Calculated properties

According to DFT-r2SCAN, Si2HCl5 [P21/c] has a m$_e$* of 2.30 m_0. According to PBEsol+SOC, HfTiVSe$_6$ [#156] has a total magnetic moment per atom of 0.1 μB per atom. At the B3LYP level, ScPbIO$_6$ [#149] shows an average volume per atom of 15 A^3/atom. According to LAK, Ni$_2$AuIn [#123] ((100) plane strained biaxially by +0.75%) has a density of states within about 0.2 eV of the Fermi energy of 0.304 states/eV per atom and a ⟨v$_F$⟩ of 3.970 10⁵ m/s. At the DFT-HSE06 level, SrPbGe$_2$O$_6$ [#225] (uniaxial strain ε = -1.5% along [111]) shows a calculated minimum direct band gap of 2.002 eV, an energy relative to the unstrained structure of 3.164 meV/atom and a uniaxial stress σ (positive in tension) of -5.819 GPa. According to sX-LDA, TiTa3 [Fm-3m] has a density of states within about 0.2 eV of the Fermi energy of 1.352 states/eV per atom and a ⟨v$_F$⟩ of 6.069 10⁵ m/s. At the vdW-DF-cx level, FeZnPb$_2$O$_6$ [#146] (uniaxial strain ε = +3% along [0001]) shows a total magnetic moment per atom of 0.2 μB per atom. According to MACE-MPA-0 (machine-learned potential), Hf4SnC2As [P-6m2] (remark: without LO-TO splitting) has a highest Γ-point phonon frequency of 423 cm-1. According to HSE12s, UPdSb$_2$ [#129] (+3% (001) biaxial strain, out-of-plane dimension fixed) has a total magnetic moment per atom of 0.0 μB per atom. According to HSE06+D3, C$_6$Al$_2$Cl$_{10}$N$_2$S$_4$ [#2] (uniaxial strain ε = +2% along [001]) has a lattice constant a of 7.169 Å, a cell parameter along the b axis of 7.341 Å, a length of lattice vector c of 11.55 Å, a mass per unit volume of 1.911 g cm⁻³, an average nearest-neighbour interatomic distance of 1.758 Å and a d$_{min}$(S–first shell) of 1.544 Å. Experiment gives C6Al2Cl10N2S4 (P-1) a = 7.202, b = 7.229, c = 11.284 Å (293 K, X-ray diffraction, on the paper's own axes). At the DFT-PBEsol level, ScInAl$_2$N$_4$ [#156] (ε = -3% along [0001], all other strain components zero) shows a calculated E$_g$ of 1.9 eV. At the DFT (LDA) level, Hf2IrSi2 [C2/m] (at 2 GPa) shows a density of states within about 0.2 eV of the Fermi energy of 0.470 states/eV per atom. According to TASK, ordered Cd$_{0.5}$Zn$_{0.5}$Te [#115] has a harmonic average of the effective mass of holes over crystal directions of 0.279 m_0 and a median energy of optical transitions of 5.558 eV. At the DFT-PBEsol level, SrCo3V4O12 [Im-3] (remark: doubtful) shows a heat of formation of -2.0 eV/atom. According to DFT-r2SCAN, InGaAl4Bi2Sb4 [Cm] has a m$_e$* of 0.03 m_0. According to PBEsol+DMFT, MnIrZn$_4$ [#71] (remark: not the ground state) has a maximum long-time d-shell magnetic moment in the paramagnetic phase of 3.325 μB and a max. instantaneous d moment of 3.476 μB. At the DFT-r2SCAN level, ordered Mg$_{0.125}$Zn$_{0.875}$O [#156] shows a m$_e$* of 0.22 m_0. At the PBEsol+DMFT level, Co$_6$CAs$_2$ [#162] (at 10 GPa) shows a maximum long-time d-shell magnetic moment in the paramagnetic phase of 0.328 μB, a max. instantaneous d moment of 1.452 μB and a quasiparticle mass renormalization of 1.669. At the DFT-PBEsol level, ScInGaAlAs4 [Pm] (at 0.5 GPa) shows an average volume per atom of 25 A^3/atom. At the DFT-r2SCAN level, BaSr$_2$CaMg$_4$Co$_4$Cd$_8$ [#139] shows an average volume per atom of 24 A^3/atom. According to SevenNet-0 (machine-learned potential), SrCu$_3$Al$_2$ [#191] has a compression modulus of 79 GPa. According to r2SCAN+D4, BaLaNS [#29] has a calculated minimum direct band gap of 1.558 eV. At the mBEEF level, Pd$_9$Pb$_2$Ge [#164] shows a density of states within about 0.4 eV of the Fermi energy of 0.438 states/eV per atom. At the DSH level, NaAlSiSe$_4$ [#82] shows a calculated minimum direct band gap of 4.740 eV.